DFT results

## yttrium scandium oxide (Y2Sc6O) (Fm-3m)
r2SCAN meta-GGA results
average volume per atom: 23.7 Å^3/atom

## GeTiO4 (Cc), +1% equibiaxial strain in (100)
r2SCAN meta-GGA results
remark: without LO-TO splitting
maximum zone-center phonon frequency (no LO-TO splitting): 1022 1/cm

## ScBi2SbSe2Te4 (Pm)
rVV10 results
bulk modulus: 32 GPa

## lanthanum scandium sulfide (LaScS2) (P4/mmm)
DFT (PBEsol) results
bulk modulus: 93 GPa

## TaNb5N6 (P-6m2)
r2SCAN meta-GGA results
formation energy from the elements: -1.30 eV per atom

## magnesium molybdate (I4_1/a)
DFT (PBEsol) results
lowest ω_opt(Γ) (< 0 if imaginary): 116.8 1/cm
mean electronic dielectric constant ε∞: 4.614
direction-averaged n(0): 2.148
optical birefringence (extraordinary minus ordinary): 0.012
observed: MgMoO4 (C2/m): refractive index 1.84 (powder, at 589 nm, greatest principal value, grain immersion in white light)

## ruthenium(VIII) oxide (I-42m), at p = 3 GPa
r2SCAN meta-GGA results
theoretical Eg: 2.57 eV

## gallium aluminum nitride (GaAlN2) (R3m), at p = 6 GPa
r2SCAN meta-GGA results
average volume per atom: 10.6 Å^3/atom

## NaH3N3C3O3Cl (R3m), -0.75% biaxial strain in the (0001) plane
DFT (PBEsol) results
E(ε) − E(0): 0.290 meV per atom
mean biaxial stress (tension positive): -0.466 GPa

## GaAl2As2P (I-4m2)
PET-MAD-S 1.6 (machine-learned potential) results
elastic constant C44: 55.02 GPa
ν_VRH: 0.247
hardness (Vickers, empirical estimate): 6.367 GPa
longitudinal sound velocity vl (polycrystalline): 5.739 km s⁻¹
transverse acoustic velocity vT in polycrystalline form: 3.324 km s⁻¹
θD from elastic constants: 391.5 K

## La-Fe-Ga compound LaFeGa5 (P4/mmm)
r2SCAN meta-GGA results
remark: not the ground state; doubtful
formation energy from the elements: -0.28 eV per atom

## magnesium zinc selenide (Mg3Zn2Se5) (I-4m2)
SevenNet-l3i5 (machine-learned potential) results
lowest ω_opt(Γ) (< 0 if imaginary): 42.79 1/cm

## CoIr7 (Fm-3m)
PET-OMat-S (machine-learned potential) results
formation energy from the elements: 0.02 eV per atom

## CsMg4P2As (P4/mmm)
B3LYP results
theoretical Eg: 2.49 eV

## indium aluminum nitride (InAlN2) (R-3m), at p = 6 GPa
r2SCAN meta-GGA results
(V − V0)/V0: -2.501 %

## Ag2HgGeTe4 (I-4)
MACE-MPA-0 (machine-learned potential) results
remark: without LO-TO splitting
maximum zone-center phonon frequency (no LO-TO splitting): 173 1/cm

## V-Pd compound V4Pd (Fmmm)
PBEsol+DMFT results
theoretical Eg: 0.00 eV

## Nb2BP (P6_3/mmc)
HISS results
bulk modulus: 237 GPa

## lanthanum palladium silicide (LaPd2Si) (R-3m)
optB88-vdW results
electronic density of states near the Fermi level (within about 0.2 eV): 0.551 states/eV per atom
⟨vF⟩: 5.676 10⁵ m/s

## SiGe (I2_12_12_1)
r2SCAN meta-GGA results
VRH shear modulus G: 63.00 GPa
polycrystalline Young's modulus (Hill): 151.3 GPa
ν_VRH: 0.201
hardness (Vickers, empirical estimate): 9.513 GPa
longitudinal sound velocity vl (polycrystalline): 6.555 km s⁻¹

## platinum telluride (Pt3Te2) (R32)
PET-OMat-S (machine-learned potential) results
remark: without LO-TO splitting
maximum zone-center phonon frequency (no LO-TO splitting): 168 1/cm

## lanthanum nickel germanide (La2Ni3Ge) (P-6m2), +1% equibiaxial strain in (0001)
r2SCAN meta-GGA results
lowest ω_opt(Γ) (< 0 if imaginary): 73.09 1/cm

## LaAuAl (Imm2)
rVV10 results
remark: doubtful: it includes the strain energy of another functional's geometry
formation energy from the elements: -0.75 eV per atom

## Rb2HfF4Cl2 (C2/m)
r2SCAN meta-GGA results
lowest ω_opt(Γ) (< 0 if imaginary): 32.54 1/cm
mean electronic dielectric constant ε∞: 2.307
direction-averaged n(0): 1.519

## Cd4HgSeTe4 (R3m)
LAK results
theoretical direct band gap: 0.494 eV

## barium rhenium hydride (Ba2ReH7) (Cm), +1.6% biaxial strain parallel to (001), zero out-of-plane strain
HISS+SOC results
theoretical direct band gap: 2.897 eV

## V-Pt compound VPt (Pm-3m), at the lattice parameters of VRu
r2SCAN meta-GGA results
remark: without LO-TO splitting
maximum zone-center phonon frequency (no LO-TO splitting): 228 1/cm

## MgCd4TeS4 (Imm2)
DFT (PBEsol) results
remark: doubtful
static εr: 9.7

## AuLiCuPSe4 (I-4)
DFT (PBEsol) results
remark: doubtful: the cell and its end members may not have kept one structure
mixing enthalpy with respect to I-42m AuCu2PSe4 and I-42m AuLi2PSe4: -0.420 meV per atom

## indium gallium aluminum phosphide (In2Ga5AlP8) (P3m1)
DFT (PBEsol) results
hole effective mass (harmonic mean over directions): 0.322 m_0
VRH shear modulus G: 43.82 GPa
polycrystalline Young's modulus (Hill): 110.9 GPa
elastic constant C11: 141.2 GPa
elastic constant C12: 51.46 GPa

## In2Al4AsSb5 (P3m1)
PET-OMat-S (machine-learned potential) results
lowest ω_opt(Γ) (< 0 if imaginary): 24.91 1/cm

## Ga3AlAsP3 (Pmm2)
HSE06 hybrid DFT results
mass per unit volume: 3.988 g cm⁻³
average nearest-neighbor distance ⟨dNN⟩: 2.377 Å
lattice parameter a: 3.905 Å
cell parameter along the b axis: 7.813 Å
c lattice constant: 5.514 Å
mean P–neighbor distance (4 nearest neighbors): 2.375 Å